formula  symmetry  case  functional  remark  result  observed
YNb$_{2}$Al$_{4}$  I4/mmm, #139  neutral point defect Al$_{Nb}$, 28-atom supercell  HSE06  doubtful: the average over energy may be far from the value at the Fermi level itself, and can even change the other way  mean density of states in a window of roughly ±0.4 eV centred on E$_{F}$ 0.428 states/eV per atom  -
Sc$_{5}$CuSe$_{2}$S$_{6}$  R3m, #160  -  B1WC  doubtful: it includes the strain energy of another functional's geometry  mixing energy relative to Sc$_{5}$CuS$_{8}$ and Sc$_{5}$CuSe$_{8}$ in the F$\bar{4}$3m structure 3.205 meV per atom  -
(1 0 0) Nb$_{8}$Ir surface  I4/mmm, #139  4.8 Å thin film  MACE-MPA-0 (machine-learned potential)  -  γ$_{surf}$ 2.40 J m⁻²  -
2H-VSe$_{2}$  -  -  HSE06+D3(BJ)  -  highest spin magnetic moment among all atomic sites 1.355 μB  -
Ca2CrTaO6  C2/m  Ti substituting for Cr, 1 in 4  N12  not the ground state; doubtful: it includes the strain energy of another functional's geometry  energy of substitution -2.33 eV  -
(0 1 0) Sr$_{2}$SbSnP surface  P2$_{1}$/m, #11  4.4 Å thin film  HSE06  -  mean nearest-neighbour distance 2.708 angstrom; slab thickness between the outermost nuclei 3.351 angstrom; shortest interatomic distance 2.445 angstrom  -
anatase TiO$_{2}$  -  point defect Pd$_{Ti}$, doped with 5.56% palladium  r2SCAN+rVV10+SOC  -  theoretical maximum bandgap in the neighbourhood of the Fermi energy 1.973 eV; theoretical energy of the lowest unoccupied state relative to the highest occupied state 1.973 eV  undoped TiO2 (anatase, I41/amd): band gap = 3.21 eV (indirect)
(1 0 0) Zr$_{2}$FeSi$_{2}$ surface  P4/mbm, #127  6.1 Å thin film  HSE06  -  vacuum work function 3.46 eV  -
Ga$_{3}$AlN$_{2}$P$_{2}$  Cm, #8  -  PET-OMAD-S (machine-learned potential)  -  average volume per atom 15.5 Å^3/atom  -
BaSe$_{3}$  Cmcm, #63  point defect As$_{Se}$ (5-fold site), sublattice concentration 1/24  DD-RSH-CAM  -  theoretical maximum bandgap in the neighbourhood of the Fermi energy 1.342 eV; theoretical energy of the lowest unoccupied state relative to the highest occupied state 1.342 eV; total spin moment per cell 1 μB; highest spin magnetic moment among all atomic sites 0.323 μB  undoped BaSe3 (P-421m): band gap = 1.6 eV (powder, optical absorption edge)
Ga2O3  P63/mmc  neutral F interstitial, 40-atom cell, O-rich  SevenNet-l3i5 (machine-learned potential)  -  formation enthalpy 1.12 eV  -
CuCd$_{2}$GaTe$_{4}$  I$\bar{4}$2m, #121  neutral point defect Ga$_{Cu}$, 32 atoms per supercell, pure elements as reference  BEEF-vdW  doubtful: it includes the strain energy of another functional's geometry  formation enthalpy 1.18 eV  -
Hf2ZrTi3In2  Fmmm  -  r²SCAN  -  theoretical bandgap 0.00 eV  -
(1 0 0) In$_{4}$Sn surface  P4/nbm, #125  12.9 Å thin film  PBEsol  -  γ$_{surf}$ 0.58 J m⁻²  -
CaP3  C2/m  -  PBEsol  -  mean density of states in a window of roughly ±0.2 eV centred on E$_{F}$ 0.066 states/eV per atom  -
(1 0 1) NbV$_{4}$Pt$_{5}$ surface  P4/mmm, #123  10.7 Å thin film  r²SCAN  -  vacuum work function 4.46 eV  -
Pt$_{5}$ZnAl$_{2}$  Cmmm, #65  -  HSE06  -  mean density of states in a window of roughly ±0.4 eV centred on E$_{F}$ 0.146 states/eV per atom  -
CsLiCdTe2  I-4m2  -  PBEsol+D3  -  reciprocal of the direction-averaged inverse hole effective mass 0.372 m_0; Voigt–Reuss–Hill shear modulus 14.59 GPa; Hill-averaged Young's modulus 36.31 GPa; elastic constant C$_{11}$ 47.26 GPa; elastic constant C$_{12}$ 9.23 GPa; elastic constant C$_{13}$ 15.65 GPa  -
SrPuO4  R-3m  Ta substituting for Pu, 1 in 4  PBEsol+U  -  total spin moment per cell 5 μB; highest spin magnetic moment among all atomic sites 2.582 μB  -
Zr$_{2}$InS$_{4}$  P2/m, #10  neutral point defect In$_{i}$, 28 atoms per supercell, pure elements as reference  HSE06  doubtful: it includes the strain energy of another functional's geometry  formation enthalpy 0.32 eV  -
(1 1 0) MgScCu$_{2}$ surface  Fm$\bar{3}$m, #225  6.7 Å thin film  r²SCAN  -  mean nearest-neighbour distance 2.661 angstrom; slab thickness between the outermost nuclei 4.463 angstrom; shortest interatomic distance 2.598 angstrom  -
(1 0 0) Fe$_{2}$CoPdNi$_{2}$ surface  C2/m, #12  11.3 Å thin film  r²SCAN  -  magnetization M 1.63 μB/atom  -
Al$_{5}$P$_{2}$As$_{3}$  C2, #5  -  PBEsol  without LO-TO splitting  ω$_{max}$(Γ) 419 1/cm  -
SrHOBr  P6$_{3}$mc, #186  -  WC  -  reciprocal of the direction-averaged inverse hole effective mass 1.281 m_0; Voigt–Reuss–Hill shear modulus 13.67 GPa; Hill-averaged Young's modulus 36.55 GPa; elastic constant C$_{11}$ 65.73 GPa; elastic constant C$_{12}$ 30.94 GPa  -
(1 0 0) CsTlCu$_{2}$Cl$_{4}$ surface  I222, #23  7.4 Å thin film  r²SCAN  -  electron affinity (EA) 2.35 eV  -
Mn$_{2}$RhSe$_{4}$  P1, #1  -  HSE06  -  highest spin magnetic moment among all atomic sites 4.453 μB  -
Sc$_{2}$As  P4/nmm, #129  -  PBEsol  -  mean density of states in a window of roughly ±0.2 eV centred on E$_{F}$ 0.767 states/eV per atom  -
KSr$_{2}$InBr$_{6}$  R3, #146  point defect I$_{Br}$ (site 1 of 2), sublattice concentration 1/18  HSE06  -  theoretical maximum bandgap in the neighbourhood of the Fermi energy 4.422 eV; theoretical energy of the lowest unoccupied state relative to the highest occupied state 4.422 eV  -
(0 1 0) Y$_{7}$Pt$_{2}$Se$_{2}$ surface  Imm2, #44  15.1 Å thin film  PBEsol  -  γ$_{surf}$ 1.56 J m⁻²  -
AuHg$_{2}$InS$_{4}$  Pmn2$_{1}$, #31  -  PBEsol  -  heat of formation -0.25 eV/atom  -
FePtNi$_{2}$  I4/mmm, #139  neutral point defect V$_{Fe}$, 32-atom supercell  HSE06  doubtful: the cells may be in different spin or electronic states, so their differences needn't come from the stated change  mean density of states in a window of roughly ±0.4 eV centred on E$_{F}$ 0.317 states/eV per atom; electron spin polarization in an energy window around E$_{F}$ -37.72 %; total spin moment per cell 42.3 μB  -
Cu$_{2}$GeS$_{3}$  Fdd2, #43  point defect P$_{S}$ (site 1 of 3), sublattice concentration 1/12  r²SCAN  -  lattice parameter along the a axis 7.462 angstrom; unit-cell edge length b 22.48 angstrom; c-axis length 10.47 angstrom; avg. dopant–NN distance (4 neighbors) 2.218 angstrom; ΔV$_{atom}$/V$_{atom}$ 0.181 %  -